DFT results

crystal & space group & system & observed & method & remark & result \\
\hline
Cu5AuAg2 & Amm2 & - & - & EAM (force field) & - & bulk modulus 118 GPa \\
CoIrNi2Cu2 & C2/m & - & - & MACE-MPA-0 (machine-learned potential) & - & shear modulus (Hill average) 79.65 GPa; Young's modulus (Hill average) 210.3 GPa; Poisson's ratio (Hill average) 0.320; longitudinal speed of sound in a polycrystal 5.123 km/s; transverse speed of sound in a polycrystal 2.636 km/s; elastic Debye temperature 384.2 K \\
AlCuCo2 & P4/mmm & - & - & DFT (PBEsol) & - & density of states within about 0.2 eV of the Fermi level 1.161 states/eV per atom; mean Fermi velocity 2.054 10⁵ m/s; spin polarisation near the Fermi level -71.73 %; shear modulus (Hill average) 75.46 GPa; Young's modulus (Hill average) 199.8 GPa; elastic constant C11 257.2 GPa \\
Sc5In4Tl & P4/mmm & - & - & PET-OMAD-S (machine-learned potential) & - & shear modulus (Hill average) 35.89 GPa; Young's modulus (Hill average) 91.80 GPa; elastic constant C11 107.1 GPa; elastic constant C12 38.27 GPa; elastic constant C13 59.47 GPa; elastic constant C33 94.88 GPa \\
C10H10O4S2 & P-1 & - & - & HSE06+D3 & doubtful & mean electron effective mass 1.63 electron masses \\
Zn3Pb3SeTe5 & P3m1 & - & - & DFT (LDA) & - & formation energy -0.2 eV per atom \\
Al3Ga4Sb4As3 & R3m & - & - & DFT (PBEsol) & - & volume 26 Å³ per atom \\
In2ZnTi3 & P4/mmm & - & - & PET-MAD-S 1.6 (machine-learned potential) & - & formation energy -0.2 eV per atom \\
InAg3 & I4/mmm & +1.6% [001] uniaxial strain & unstrained InAg3 (Pm-3m): volume 17.79 Å³/atom (diffraction) & DFT (r2SCAN) & - & volume 18 Å³ per atom \\
SnPdSc & P-62m & -1% [0001] uniaxial strain & - & v2-sregTM & - & density of states within about 0.2 eV of the Fermi level 0.363 states/eV per atom \\
La2Mg2Sb2C & I4/mmm & - & - & DFT (LDA) & - & volume 24 Å³ per atom \\
GaSb & P42/mnm & - & GaSb (F-43m): band gap 0.8 eV (80 K, optical absorption edge) & r2SCAN+rVV10 & - & computed band gap 0.4 eV \\
Al3Ga5Se7S & P3m1 & P = 1.5 GPa & - & HSE06+D3 & - & computed smallest direct gap 1.833 eV; hole mass (harmonic mean over directions) 0.485 m_e \\
CoFe4Se8 & C2/m & - & - & PET-OMat-S (machine-learned potential) & - & formation energy -0.3 eV per atom \\
PbTaCa2O6 & R3 & - & - & MACE-MPA-0 (machine-learned potential) & - & volume 15 Å³ per atom \\
C4H4O2 & P2_1 & P = 1.5 GPa & - & GLLB-SC & - & computed smallest direct gap 5.671 eV \\
HgPdLa2Sb2O2 & P-4m2 & - & - & DFT (PBEsol) & - & volume 21 Å³ per atom \\
PdCuN2 & I-42d & - & - & DFT (PBEsol) & - & volume 12 Å³ per atom \\
Mn2B & I4/mcm & +3% [100] uniaxial strain, lateral dimensions fixed & unstrained Mn2B (phase not stated): band gap 0 eV (a metal, no gap) & DFT (LDA) & - & computed band gap 0.0 eV \\
orthorhombic SiSe2 & - & biaxially strained by -1.5% in the (001) plane & unstrained SiSe2 (bulk chain structure of edge-sharing tetrahedra, Ibam): highest zone-centre phonon 515 cm⁻¹ (Raman) & r2SCAN+D3(BJ) & without LO-TO splitting & highest zone-center phonon frequency 507 cm⁻¹ \\
C5H4N2O3Se2 & P-1 & - & - & HSE06+D3 & - & lattice constant a 5.971 Å; lattice constant b 7.557 Å; lattice constant c 9.463 Å; density 2.556 g/cm³; mean distance to the nearest neighbour 1.247 Å; shortest distance from C to its first shell of neighbours 1.211 Å \\
MgPb5Se3Te3 & P3m1 & -4.5% equibiaxial strain in (11-20), other strain components zero & - & PET-OMat-S (machine-learned potential) & - & energy relative to the unstrained cell 43.38 meV/atom; mean in-plane stress, positive in tension -5.565 GPa \\
C2N4O4Se3 & C2/c & on the lattice of C2N4O4S3 & - & HSE06+D3 & - & mean electron effective mass 2.16 electron masses \\
NaGeBiTe3 & P3m1 & -1% uniaxial strain along [0001] & - & hybrid DFT (HSE06) & - & computed band gap 1.3 eV \\
C18H8Se4 & P21/c & - & - & DFT (LDA) & doubtful: it includes the strain energy of another functional's geometry & formation energy 0.2 eV per atom \\
MoFeS4Cl & P4/nmm & - & - & rVV10 & - & volume 25 Å³ per atom \\
In2Sc2YN5 & C2/m & - & - & DFT (PBEsol) & - & volume 12 Å³ per atom \\
ZrMgO3 & P4mm & - & - & LDA+U & doubtful & hole mass (harmonic mean over directions) 1.536 m_e \\
Ti4SrBa5O14 & Amm2 & P = 4.5 GPa & - & DFT (PBEsol) & - & volume 13 Å³ per atom \\
Na3Mn2BiO6 & C2/m & at 5 GPa & - & hybrid DFT (HSE06) & - & net magnetic moment 0.0 μB per atom \\
Cd4S2SeTe & C2 & - & - & PET-MAD-S 1.6+D3(BJ) (machine-learned potential) & - & shear modulus (Hill average) 14.43 GPa; Young's modulus (Hill average) 39.60 GPa; highest zone-centre vibration of the computed cell 277.4 cm⁻¹; energy relative to the P-4m2 order -3.609 meV/atom; Poisson's ratio (Hill average) 0.373; longitudinal speed of sound in a polycrystal 3.645 km/s \\
GaAgTe2 & R3m & - & GaAgTe2 (chalcopyrite, I-42d): band gap 1.32 eV (298 K, direct) & hybrid DFT (HSE06) & - & computed band gap 0.0 eV \\